Simulation summary

the tetragonal Ga2AuPdCa (100) surface (P4/nmm, tetragonal) (6.3 Å thick) was studied in HISS, where its work function equals 3.71 eV.

Te substituting for Ag in orthorhombic AgCNS (Pnnm) (1 in 8) was studied in AM05, where its total magnetic moment per cell equals 0.967 μ_B and its largest local magnetic moment (spin contribution) equals 0.223 μ_B.

Within GGA-PBEsol, neutral indium on the cobalt site in trigonal In3Co2Zr3 (P31m, trigonal) (24-site supercell, all Δμ = 0 relative to the elemental phases) is found to have an energy of formation of 0.89 eV.

Within r²SCAN, the tetragonal Al3Fe4Mn (110) surface (P4/mmm, tetragonal) (6.0 Å thick) is found to have a N(E) within ~0.2 eV of EF of 0.639 states/eV per atom, an electron spin polarization in an energy window around EF of -42.59 % and a largest local magnetic moment (spin contribution) of 3.566 μ_B.

Within TM, the (110) surface of Mg4RhNi (P4/mmm) (6.6 Å film) is found to have a calculated bandgap energy of 0.00 eV.

Within v2-sregTM, the tetragonal AlTa2 (001) surface (I4_1/amd, tetragonal) (19.4 Å thick) is found to have a work function of 4.60 eV.

Within HSE, neutral hafnium on the silver site in tetragonal AgRh2Hf (P4/mmm, tetragonal) (supercell of 32 atoms) (remark: doubtful) is found to have a N(E) within ~0.4 eV of EF of 0.283 states/eV per atom.

Within r²SCAN, Cd substituting for Nb (site 2 of 2) in NbPt3 (P21/m) (1 in 8) is found to have a N(E) within ~0.4 eV of EF of 0.536 states/eV per atom.

A neutral vacant sulfur site (site 1 of 7) in monoclinic Re2Mo2S7Se (Pm, monoclinic) (24-site supercell, all Δμ = 0 relative to the elemental phases) was studied in BEEF-vdW (remark: doubtful: it includes the strain energy of another functional's geometry), where its energy of formation equals 1.24 eV.

Within GGA-PBEsol, orthorhombic Bi2ZnBa2 (Ibam, orthorhombic) is found to have a V/N of 36.4 Å^3/atom. In experiments on it, the volume is 36.96 Å³/atom (200 K, diffraction).

Within r²SCAN, a zinc substitutional on gallium in rhombohedral Ga2CuPt4La (R-3m, rhombohedral) (12.5% Zn doping) is found to have a lattice parameter a of 4.254 Å, a c lattice constant of 26.68 Å, a ⟨d⟩ from the doped site to its 7 NNs of 2.625 Å and a relative variation of the volume per atom of -0.127 %.

Within GGA-PBEsol, the monoclinic Si2CGe (010) surface (C2/m, monoclinic) (3.5 Å thick) is found to have a work function of 4.74 eV.

F substituting for O (3-fold site) in EuTaO4 (C2/c) (1 in 16) was studied in SevenNet-l3i5 (machine-learned potential), where its energy of substitution equals -2.49 eV.

An indium substitutional on silver in B2 AgLa (1/16 substitution) was studied in r²SCAN+SOC, where its N(E) within ~0.4 eV of EF equals 0.979 states/eV per atom.

Within PET-OMat-S (machine-learned potential), tetragonal AgNiSc2 (P4/mmm, tetragonal) is found to have a V/N of 18.1 Å^3/atom.

Within GGA-PBEsol, monoclinic Bi3PtNi (P2_1/m, monoclinic) is found to have a V/N of 22.8 Å^3/atom.